Calculated properties

[HSE06+D3(BJ)] SnO (space group Pmn21), -1% biaxial strain in the (100) plane: atomic volume = 17.7 A^3/atom; vs experiment: unstrained SnO (P4/nmm): volume 18.13 Å³/atom (296 K, diffraction)
[HSE06] orthorhombic CaMg2S3 (space group Immm): atomic volume = 19.4 A^3/atom